According to SevenNet-l3i5 (machine-learned potential), Bi2TeO6 [#41] (ε_biax = +1.5% in the (001) plane) has a cell volume per atom of 14.4 Å3/atom.
As measured, Nb2Se3 (P21/m) has a volume of 20.02 Å³/atom (diffraction). At the r2SCAN level, Nb2Se3 [P21/m] shows a cell volume per atom of 20.6 Å3/atom.
According to SOGGA11, Ir2RhSe8 [P-1] has a cell volume per atom of 18.6 Å3/atom.
According to r2SCAN+D3(BJ), Hf2SnSSe5 [P3m1] (+2% biaxial strain in the (0001) plane) has a cell volume per atom of 25.8 Å3/atom.
At the PET-OMAD-S+D3(BJ) (machine-learned potential) level, ZnBi2Te [R3m] shows a cell volume per atom of 30.9 Å3/atom.
According to EAM (force field), TaWAl10 [P312] has a cell volume per atom of 16.9 Å3/atom.
According to PET-OMat-S (machine-learned potential), Ga5AlAs4Sb2 [#156] (ε_biax = +2.4% in the (0001) plane) has a cell volume per atom of 26.8 Å3/atom.
According to PBEsol, K4Ta3NbO12 [#229] (ε_biax = -1% in the (111) plane) has a cell volume per atom of 12.5 Å3/atom.
At the SevenNet-0 (machine-learned potential) level, Si4CSn3 [R3m] shows a cell volume per atom of 23.0 Å3/atom.
According to HSE06, MgSnH6 [#149] has a cell volume per atom of 10.4 Å3/atom.
According to CHGNet 0.3.0 (machine-learned potential), Hf6CuGa2 [#189] (external pressure of 8 GPa) has a cell volume per atom of 18.3 Å3/atom.
According to rev-vdW-DF2, In2S2Te [#160] has a cell volume per atom of 25.3 Å3/atom.
Measurements on CsPbI3 (Pnma) find a volume of 44.51 Å³/atom (295 K, diffraction). At the PBEsol level, gamma-CsPbI3 [Pnma] shows a cell volume per atom of 43.5 Å3/atom.
According to r2SCAN, SrCaIr2In8 [#25] has a cell volume per atom of 23.8 Å3/atom.
At the PET-OMAD-S (machine-learned potential) level, Pb2Sn2MgCdTe6 [C2] shows a cell volume per atom of 30.3 Å3/atom.
At the SOGGA level, SnGe4S5 [Immm] shows a cell volume per atom of 19.6 Å3/atom.
At the vdW-DF-cx level, Au4Ag2In3 [#12] (remark: doubtful: it relaxed to a cell whose proportions differ from the given one's by over 8%) shows a cell volume per atom of 19.2 Å3/atom.
According to PBEsol+D3, Ga2Te2S3 [C2/m] (remark: doubtful: it relaxed to a cell whose proportions differ from the given one's by over 8%) has a cell volume per atom of 24.2 Å3/atom.
According to PBEsol, La2Ru2Al2C [C2/m] has a cell volume per atom of 19.5 Å3/atom.
As measured, FeNi2S4 (Fd-3m) has a volume of 15.14 Å³/atom (diffraction). According to PBEsol, FeNi2S4 [#12] has a cell volume per atom of 13.3 Å3/atom.
At the PBEsol level, Ni2Mn [P-3m1] (remark: not the ground state) shows a cell volume per atom of 10.9 Å3/atom.
Measurements on unstrained ZrSi (Cmcm) find a volume of 17.49 Å³/atom (diffraction). According to r2SCAN+D3(BJ), β-zirconium monosilicide (uniaxially strained by -2% along [001]) has a cell volume per atom of 17.2 Å3/atom.
Measurements on unstrained Hf3N4 (I-43d) find a volume of 10.75 Å³/atom (diffraction). According to r2SCAN, cubic trihafnium tetranitride (uniaxially strained by -1.2% along [111]) has a cell volume per atom of 10.7 Å3/atom.
At the r2SCAN level, Ni2CuAl4 [#166] shows a cell volume per atom of 14.8 Å3/atom.
According to PBEsol, RuCoSi [#129] (ε_biax = +1.5% in the (001) plane) has a cell volume per atom of 12.1 Å3/atom.
According to r2SCAN, Co3Si2 [#123] has a cell volume per atom of 10.5 Å3/atom.
Measurements on SrZrO3 (Pnma) find a volume of 13.79 Å³/atom (diffraction). According to r2SCAN, orthorhombic strontium zirconium oxide [#62] has a cell volume per atom of 13.9 Å3/atom.
According to rigid-ion Morse (force field), CaGe4O9 [#5] (ε_biax = -0.5% in the (010) plane) has a cell volume per atom of 12.7 Å3/atom.
At the HSE06 level, Ti2NbCo6Ni3 [R3m] (-0.5% biaxial strain in the (11-20) plane) shows a cell volume per atom of 11.2 Å3/atom.
In the lab, TiCr2 (P63/mmc) shows a volume of 14.05 Å³/atom (diffraction). According to MACE-MPA-0 (machine-learned potential), TiCr2 [#227] has a cell volume per atom of 13.5 Å3/atom.
According to MACE-MPA-0 (machine-learned potential), ScNbCo4 [#216] has a cell volume per atom of 13.2 Å3/atom.
According to r2SCAN, NaBaCdBi [#129] has a cell volume per atom of 34.0 Å3/atom.